DFT-PBEsol gives a neutral missing I atom (v_I) in a sheet of Sc2S2BrI (simulation box of 36 atoms) (remark: doubtful) a work function φ of 4.49 eV.
DFT (r2SCAN) predicts that Ca2Au3InAl4 (No. 115) has a unit-cell edge length a of 4.364 Å and a c of 10.90 Å.
r2SCAN+rVV10 gives K substituting for La in LaNi2O4 (C2/c) (1 in 4) (remark: doubtful: it includes the strain energy of another functional's geometry) a substitutional energy of 6.52 eV.
DFT-PBEsol gives Hf3Sn5B4N4 (Cm) a volumetric mass density of 8.155 g/cc, an average nearest-neighbor distance ⟨dNN⟩ of 2.115 Å, a unit-cell edge length a of 6.385 Å, a cell length b of 6.109 Å, a c of 12.90 Å and a ∠(a, c) of the conventional cell of 96.06 °.
hybrid DFT (HSE06) gives the (010) surface of Sn3Ge2Si (Cm) (6.4 Å film, hydrogen-capped) (remark: doubtful: this k-mesh is coarse for a metal) an IP of 5.06 eV.
PET-OMat-S (machine-learned potential) predicts that Hf3ZrW2Si6C12 (No. 157) has an enthalpy of formation of 0.01 eV/atom.
HISS predicts that a (11-20)-oriented KTlO2 surface (No. 166) (3.4 Å slab) has a theoretical band-gap energy of 3.57 eV.
DFT (LDA) gives Mn substituting for Co in SrIrCoSi2 (I-4m2) (1 in 5) a DOS near EF (about ±0.4 eV) of 0.475 states/eV per atom, a near-EF spin polarization of -12.40 %, a net magnetic moment of the simulation cell (spin only) of 1.521 Bohr magnetons and a largest on-site spin moment of 2.078 Bohr magnetons.
MACE-MPA-0 (machine-learned potential) gives Mn at the Ti position (Mn_Ti) in L21 TiCu2Al (on 1 of 8 sublattice sites) a substitutional energy of 1.16 eV.
DFT-PBEsol gives a (010)-oriented RbVO3 surface (No. 57) (17.0 Å slab) an IP of 6.21 eV.
r2SCAN-L gives a neutral Si-on-Rh antisite defect (Si_Rh) in La2RhSi3 (No. 191) (24 atoms per supercell, pure elements as reference) (remark: doubtful: it includes the strain energy of another functional's geometry) an E_form of 1.56 eV.
r2SCAN+rVV10 gives Pd at the Co position (Pd_Co) in ZrCoNiSn (No. 216) (on 1 of 8 sublattice sites) (remark: doubtful: the cells may be in different spin or electronic states, so their differences needn't come from the stated change) a DOS near EF (about ±0.4 eV) of 0.528 states/eV per atom.
HSEsol predicts that Pd4CuNiIn6 (I4/mmm) has a DOS near EF (about ±0.4 eV) of 0.222 states/eV per atom and an enthalpy of mixing ΔH_mix from the P4/mmm end members Pd2CuIn3 and Pd2NiIn3 of -0.806 meV/atom.
DFT (r2SCAN) predicts that Ru3Ta3Ni2 (No. 99) has a theoretical band-gap energy of 0.00 eV.
hybrid DFT (HSE06) predicts that SrCuSi2 (No. 11) has a theoretical band-gap energy of 0.00 eV.
MVS predicts that a two-dimensional crystal of MnCoSe2 (No. 115) (2L) has a DOS near EF (about ±0.2 eV) of 0.718 states/eV per atom, a near-EF spin polarization of -17.29 % and a largest on-site spin moment of 3.863 Bohr magnetons.
optB86b-vdW predicts that In7P2Sb5 (No. 8) has a theoretical E_LUMO − E_HOMO of 0.000 eV.
MACE-MPA-0 (machine-learned potential) gives a (110)-oriented Sr2Ru3O8 surface (No. 12) (16.2 Å slab) an E_surf of 0.82 J m-2.
r2SCAN+SOC gives a (11-20)-oriented BaSrRhGe surface (No. 160) (4.3 Å slab) an E_surf of 0.58 J m-2.
DFT (LDA) gives BiVO4 (No. 60) (remark: doubtful: it includes the strain energy of another functional's geometry) an enthalpy of formation of -2.26 eV/atom.
hybrid DFT (HSE06) predicts that Ga at the In position (Ga_In) in B2 RhIn (on 1 of 16 sublattice sites) has a DOS near EF (about ±0.4 eV) of 0.397 states/eV per atom.
DFT (r2SCAN) predicts that Al at the Nb position (Al_Nb) in Nb2C (No. 164) (on 1 of 18 sublattice sites) has a DOS near EF (about ±0.4 eV) of 0.419 states/eV per atom.
hybrid DFT (HSE06) predicts that a neutral S-on-Se antisite defect (S_Se) (6-fold site) in Ge8SSe2Te5 (No. 6) (simulation box of 32 atoms) has a mean radial displacement of the defect's first coordination shell (positive outward) of -0.033 Å and a maximum host-atom displacement of 0.074 Å.
MS-PBEl gives Ag4Zn2Ga5 (No. 12) (remark: doubtful: it includes the strain energy of another functional's geometry) an enthalpy of formation of -0.03 eV/atom.
DFT (r2SCAN) predicts that Ti3Ir3SiGe2 (No. 189) (remark: doubtful: the cell and its end members may not have kept one structure) has an enthalpy of mixing ΔH_mix from the P-62m end members TiIrGe and TiIrSi of -22.54 meV/atom.
PET-MAD-S 1.6+D3(BJ) (machine-learned potential) predicts that InVO4-V has a V/N of 10.9 Å^3/atom. As measured, InVO4 (Cmcm) has a volume of 13.53 Å³/atom (diffraction).
HSE12s gives a (110)-oriented SrFeO2Cl surface (No. 12) (10.8 Å slab) (remark: not the ground state) an IP of 6.27 eV.
TM predicts that S substituting for P in Pd5CdP (P4/mmm) (1 in 4) (remark: doubtful: it includes the strain energy of another functional's geometry) has a substitutional energy of 1.02 eV.
DFT (r2SCAN) predicts that TiNi2SiGe (No. 42) has a DOS near EF (about ±0.4 eV) of 0.685 states/eV per atom.
DFT-PBEsol gives a (110)-oriented Pt3CuAl2 surface (No. 123) (8.0 Å slab) a work function φ of 5.00 eV.
DFT-PBEsol gives a neutral missing Y atom (v_Y) in Y3Fe4Ga4 (No. 121) (33 atoms per supercell, pure elements as reference) an E_form of 2.79 eV.
rMS-RPBEl predicts that Mg7In2Ga2 (No. 12) has a DOS near EF (about ±0.4 eV) of 0.348 states/eV per atom.